DFT results

Experimentally, LaBi2O4Cl (P21/c) has a band gap of 2.79 eV (powder, optical absorption edge).
Q: What does DFT-HSE06 give for tetragonal LaBi2O4Cl [P4/mmm, No. 123]?
A: The computed band gap is 2.23 eV.

Task: estimate the SOGGA result for Ga3Al2P4Bi [R3m].
Answer: mean atomic volume 21.9 Å³ per atom